## Co₂RhPt (#156)
PBE results
V/N: 13.2 Å³/atom

## YInGa₂O₆ (#164)
SevenNet-0+D3(BJ) (machine-learned potential) results
V/N: 12.2 Å³/atom

## Si₂GeO₆ (#21), at 5 GPa
PET-OMAD-S+D3(BJ) (machine-learned potential) results
V/N: 13.9 Å³/atom

## AgCoO₂ (#166)
PBE results
V/N: 11.1 Å³/atom

## B20 RuSi
PET-OMat-S (machine-learned potential) results
V/N: 13.3 Å³/atom

## LuCu₅ (#216), -1% biaxial strain in the (001) plane
PBEsol results
V/N: 13.5 Å³/atom

## HfSi₅N₈ (#6)
MACE-MPA-0 (machine-learned potential) results
V/N: 11.5 Å³/atom

## CdZn3STe3 (Pm), -1% biaxial strain in the (001) plane
PBE results
V/N: 28.2 Å³/atom

## Sn₂HfZrO₆ (#225)
PBEsol results
V/N: 13.9 Å³/atom

## HfTiN2 (P4/mmm), at 5 GPa
PET-OMAD-S (machine-learned potential) results
V/N: 10.3 Å³/atom

## Ba₂SrTi₃O₉ (#6)
r2SCAN results
V/N: 12.7 Å³/atom

## PbSiCSn (#156)
rev-vdW-DF2 results
V/N: 20.3 Å³/atom

## CaFe2O4 (Pnma)
PBE+U results
V/N: 10.9 Å³/atom

## Sn2GeSi (P-4m2), -1% uniaxial strain along [110]
LAK results
V/N: 29.3 Å³/atom

## Y₆MnCoSn (#71)
PBE results
V/N: 25.7 Å³/atom

## In₂O₃ (#12), -0.5% uniaxial strain along [001]
PBEsol results
V/N: 13.2 Å³/atom
observed: unstrained In2O3 (R-3c): volume 12.61 Å³/atom (diffraction)